When B4 ZnO is calculated with LDA, the atomic volume is 11.2 Å3/atom. In the lab, ZnO (P63mc) shows a volume of 11.90 Å³/atom (293 K, diffraction).
When L10 MnGa [No. 123] is calculated with PBE, the lattice constant a is 2.707 angstrom, the lattice constant c is 3.667 angstrom, the density is 7.704 g/cm3 and the mean nearest-neighbour distance is 2.650 angstrom.
We ran r2SCAN on SiGe [No. 166] and found that its atomic volume is 21.4 Å3/atom.
We ran r2SCAN on a two-dimensional crystal of Hf₃TiS₈ (biaxially strained in plane by +1%) and found that its electron affinity (EA) is 5.64 eV.
We ran PBEsol on a two-dimensional crystal of Hf₂Se₃S (+0.8% uniaxial strain along the shortest lattice vector) and found that its lattice constant a is 3.715 angstrom, its b-axis lattice constant is 6.356 angstrom, its mean nearest-neighbour distance is 2.593 angstrom, its thickness t measured between outermost atomic centres is 3.178 angstrom, its shortest Se–neighbor distance in the first coordination shell is 2.653 angstrom and its longest Se–X distance (X = first-shell neighbor) is 2.674 angstrom.
When rutile GeO₂ ((001)-plane biaxial strain: -1%) is calculated with PBE+D3(BJ)-ATM, the static dielectric constant ε0 is 14.0. In experiments on unstrained GeO2 (P42/mnm), the static permittivity is 14.5 (single crystal, in the basal plane, infrared reflectance).
When Ag3Zn3SnGe [Pm] is calculated with PBEsol, the density is 8.594 g/cm3, the mean nearest-neighbour distance is 2.713 angstrom, the lattice constant a is 5.189 angstrom, the b-axis lattice constant is 4.538 angstrom, the lattice constant c is 5.903 angstrom and the interaxial angle β in the conventional cell is 98.70 °.
We ran PBEsol on InNbO4 [P-4m2] (remark: without LO-TO splitting) and found that its highest optical phonon frequency at Γ is 651 1/cm. In experiments on InNbO4 (P2/c), the highest zone-centre phonon is 817 cm⁻¹ (powder, Raman spectroscopy).
We ran r2SCAN on simple cubic Bi and found that its atomic volume is 34.5 Å3/atom. Experimentally, Bi (R-3m) has a volume of 34.99 Å³/atom (4 K, diffraction).
When CoPdNi₂Si₈ [No. 8] is calculated with MACE-MPA-0 (machine-learned potential), the GH is 39.27 GPa, the aggregate Young's modulus Y (VRH) is 108.8 GPa, the VRH Poisson's ratio is 0.386, the polycrystalline longitudinal sound velocity is 6.490 km s⁻¹, the vt (polycrystal) is 2.797 km s⁻¹ and the ΘD (elastic) is 390.5 K.
We ran PET-OMat-S (machine-learned potential) on CuCdS₂ [No. 115] and found that its bulk modulus is 65 GPa.
We ran PET-OMAD-S (machine-learned potential) on TiW₂ [No. 139] and found that its elastic modulus C44 is 63.29 GPa, its VRH Poisson's ratio is 0.357, its polycrystalline longitudinal sound velocity is 4.478 km s⁻¹, its vt (polycrystal) is 2.109 km s⁻¹ and its ΘD (elastic) is 282.4 K.
We ran PBEsol on Na₂CoGeO₄ [No. 31] (opposite spins on successive (001) layers) and found that its density is 3.758 g/cm3 and its mean nearest-neighbour distance is 1.921 angstrom.
We ran PBE on InGaN₂ [No. 31] (+2% equibiaxial strain in (001), other strain components zero) and found that its computed minimum direct band gap is 0.186 eV. In the lab, In0.5Ga0.5N (alloy, wurtzite, P63mc) shows a band gap of 1.75 eV (film, 295 K, optical absorption).
When TiSiO4 [Pmma] (+1.5% biaxial strain in the (001) plane) is calculated with PET-OMat-S (machine-learned potential), the strain-induced change in total energy is 2.550 meV per atom and the mean in-plane stress (negative in compression) is 1.309 GPa.
We ran PBEsol on cubic perovskite CaHfO3 [Pm-3m] (at 9 GPa) (remark: doubtful) and found that its harmonic mean of the directional hole effective masses is 1.196 m_0.
When GaB3P4 [P-43m] is calculated with revPBE+D3(BJ), the atomic volume is 13.1 Å3/atom.
We ran PBE on HfZr₃O₈ [No. 25] ((100)-plane biaxial strain: -0.8%) and found that its lowest q = 0 optical phonon frequency ν_opt (minus sign if imaginary) is 37.73 1/cm.
We ran PBE on BaHfO2F2 [R3m] (at 1.5 GPa) and found that its dilatation ΔV/V is -1.293 %.
We ran WC on Sn₂GePb [No. 6] and found that its formation energy is 0.16 eV per atom.
We ran PET-OMat-S (machine-learned potential) on PbSi2 [C2/m] (-0.8% biaxial strain in the (001) plane) and found that its atomic volume is 26.2 Å3/atom.
When Al₃Sb [No. 139] is calculated with PBEsol (remark: doubtful: differences from other cells or methods may come from unequal k-meshes, smearings or other settings; without LO-TO splitting), the highest optical phonon frequency at Γ is 218 1/cm.
We ran r²SCAN+D3(BJ) on CuBr₂ [No. 12] and found that its shortest Br–neighbor distance in the first coordination shell is 2.408 angstrom and its longest Br–X distance (X = first-shell neighbor) is 2.408 angstrom.
When BaN2 [C2/c] (-3.6% uniaxial strain along [100]) is calculated with PET-OMat-S (machine-learned potential), the atomic volume is 19.2 Å3/atom. Experimentally, unstrained BaN2 (C2/c) has a volume of 18.37 Å³/atom (295 K, diffraction).
When Bi₂RuCoO₆ [No. 12] (P = 3 GPa) is calculated with r2SCAN, the atomic volume is 12.2 Å3/atom.
When MoTiC₂ [No. 187] is calculated with PBEsol, the average DOS within approximately ±0.2 eV of the Fermi level is 0.397 states/eV per atom and the Fermi-surface average of vF is 5.739 10⁵ m/s.
We ran LDA on 1T-HfS₂ (+3% equibiaxial strain in (0001), other strain components zero) and found that its harmonic mean of the directional hole effective masses is 0.707 m_0, its strain-induced change in total energy is 18.86 meV per atom and its mean in-plane stress (negative in compression) is 4.781 GPa.
We ran MACE-MPA-0 (machine-learned potential) on SrFe₂SnO₆ [No. 123] and found that its elastic modulus C44 is 73.07 GPa.
When HgInGaTe₄ [No. 82] is calculated with r2SCAN, the conduction-band effective mass is 0.11 m_0.
When Ni₄GeSi [No. 166] is calculated with PBE, the formation energy is -0.25 eV per atom.
When a two-dimensional crystal of FeI₂ (biaxially strained in plane by +0.5%) is calculated with PBEsol (remark: not the ground state), the work function Φ is 4.86 eV.
When SnGeSi₂O₈ [No. 71] (P = 6 GPa) is calculated with mBJ, the conduction-band effective mass is 0.38 m_0.